tetragonal NiMo (space group P4/mmm, No. 123); MS-B86bl; bulk resistivity × MFP, basal plane 4.917 10⁻¹⁶ Ω m²; c-axis resistivity–mean free path product 7.841 10⁻¹⁶ Ω m²
Tl2TeS4 (space group I4/m); r2SCAN meta-GGA; mean high-frequency relative permittivity 8.962; static refractive index n(0) averaged over directions 2.994
tetragonal Pd4NbTa3 (space group I4/mmm, No. 139); r2SCAN meta-GGA; volume 16 Å³ per atom
rhombohedral Mo3NbW (space group R3m, No. 160); DFT (PBEsol) (remark: without LO-TO splitting); highest Γ-point phonon frequency 252 cm^-1
tetragonal Au2ScZr (space group P4mm, No. 99); r²SCAN-L; volume 20 Å³ per atom
TaNbMo2C2 (space group P3m1); HSEsol; density of states N(E) averaged over approximately EF ± 0.2 eV 0.316 states/eV per atom
LaNiN2 (space group P4/mmm); DFT (PBEsol); volume 13 Å³ per atom
A15-type V3Ge, [001] axis strained uniaxially by -1.5%; r2SCAN meta-GGA; volume 13 Å³ per atom [experimental value: unstrained V3Ge (Pm-3n): volume = 13.61 Å³/atom (diffraction)]
tetragonal CaSr2BaO4 (space group P4/mmm, No. 123); rigid-ion Morse (force field) (remark: doubtful: the cell and its end members may not have kept one structure); formation energy referenced to the Pm-3m phases of BaSr3O4 and BaCa3O4 19.36 meV atom⁻¹
YRhIn2 (space group Cmcm); DFT (PBEsol) (remark: without LO-TO splitting); highest Γ-point phonon frequency 184 cm^-1
Nb3CuAu2Zn6 (space group Cmmm), -2.4% uniaxial strain along [010]; optB88-vdW; density of states N(E) averaged over approximately EF ± 0.4 eV 0.414 states/eV per atom
hexagonal InPd2Sr (space group P6_3/mmc, No. 194); PET-OMat-S (machine-learned potential); E_f -0.6 eV atom⁻¹
rhombohedral Au3Cd2Si (space group R-3m, No. 166); rSCAN; density of states N(E) averaged over approximately EF ± 0.2 eV 0.348 states/eV per atom
orthorhombic NiCo3Fe6 (space group Amm2, No. 38); PET-OMat-S (machine-learned potential); arithmetic mean of the Voigt and Reuss shear moduli 67.42 GPa; isotropic Young's modulus in the Voigt–Reuss–Hill (VRH) scheme 178.5 GPa; largest normal-mode wavenumber at the simulation cell's Brillouin-zone center 304.0 cm^-1; isotropic Poisson ratio (VRH) 0.324; longitudinal sound velocity vl (polycrystalline) 5.583 km s⁻¹; transverse elastic wave velocity in the polycrystal 2.849 km s⁻¹
rhombohedral Zn5Hg2STe6 (space group R3m, No. 160); PET-OMat-S (machine-learned potential); arithmetic mean of the Voigt and Reuss shear moduli 17.04 GPa; isotropic Young's modulus in the Voigt–Reuss–Hill (VRH) scheme 44.76 GPa; elastic constant C11 62.68 GPa; elastic constant C12 27.91 GPa; elastic constant C13 24.72 GPa; elastic constant C33 81.58 GPa
orthorhombic ZnHgBeSe3 (space group Imm2, No. 44); PET-OMat-S (machine-learned potential); volume 23 Å³ per atom